Ga2In2AsSb3 (space group Pmm2), biaxially strained by +1% in the (100) plane by SG4 (remark: without LO-TO splitting) => ω_max(Γ) 219 1/cm
AuCd-type PtMo by MACE-MPA-0 (machine-learned potential) (remark: without LO-TO splitting) => ω_max(Γ) 192 1/cm
BaB2PbO6 (space group R-3), +1% biaxial strain in the (10-10) plane by DFT-PBEsol (remark: without LO-TO splitting) => ω_max(Γ) 1196 1/cm
AlIn2N2Sb (space group P3m1) by DFT-r2SCAN (remark: without LO-TO splitting) => ω_max(Γ) 787 1/cm
MgHfCoGa (space group F-43m), on the lattice of MgHfRhGa by DFT-HSE06 (remark: without LO-TO splitting) => ω_max(Γ) 269 1/cm
Al3NiIr2Ti3 (space group P-62m), +4.5% biaxial strain in (0001), no Poisson relaxation by DFT-HSE06 (remark: without LO-TO splitting) => ω_max(Γ) 316 1/cm
SrAsH (space group R3m) by PET-OMat-S (machine-learned potential) (remark: without LO-TO splitting) => ω_max(Γ) 1905 1/cm
Lu4Ba3O9 (space group R3), +2.25% [1-100]/[0001] shear strain by DFT-PBEsol (remark: without LO-TO splitting) => ω_max(Γ) 671 1/cm
Nb8Tl (space group Fmmm) by DFT-PBEsol (remark: without LO-TO splitting) => ω_max(Γ) 225 1/cm
Sn3CdO4 (space group Amm2) by rVV10 (remark: without LO-TO splitting) => ω_max(Γ) 468 1/cm
B2 CoAl (space group Pm-3m), +2% biaxial strain in the (111) plane by DFT (LDA) (remark: without LO-TO splitting) => ω_max(Γ) 361 1/cm
IrV3Zr2 (space group R-3m) by DFT-PBEsol (remark: without LO-TO splitting) => ω_max(Γ) 348 1/cm
AlN (space group R3m) by DFT-r2SCAN (remark: without LO-TO splitting) => ω_max(Γ) 876 1/cm; vs experiment: AlN (F-43m): highest zone-centre phonon 646 cm⁻¹ (film, infrared spectroscopic ellipsometry)
CdAu2SiSe4 (space group I-42m) by DFT (LDA) (remark: without LO-TO splitting) => ω_max(Γ) 383 1/cm
Al6As5Sb (space group Pmm2) by PET-OMat-S+D3(BJ) (machine-learned potential) (remark: without LO-TO splitting) => ω_max(Γ) 383 1/cm
InPd2Zn (space group Fm-3m) by DFT-PBEsol (remark: without LO-TO splitting) => ω_max(Γ) 177 1/cm